Simulation summary

Crystal; Space group; Case; experiment; Functional; Result
ordered Hf0.5Ti0.5O2; P-4m2, no. 115; -; -; DFT-PBE; average volume per atom 11 A^3/atom
ordered Sn0.25Ge0.75Br2; P-6m2, no. 187; -4.5% biaxial strain in the (0001) plane; -; rev-vdW-DF2; "energy relative to the unstrained structure 22.22 meV/atom; mean biaxial stress (tension positive) -2.547 GPa"
ordered Ge0.625Si0.375; P3m1, no. 156; +3.6% uniaxial strain along [1-100]; -; DFT-PBEsol; average volume per atom 22 A^3/atom
chalcopyrite CuGaSe2; I-42d; -0.5% uniaxial strain along [001]; unstrained CuGaSe2 (I-42d): volume 21.76 Å³/atom (293 K, diffraction); PBE+D3(BJ); average volume per atom 22 A^3/atom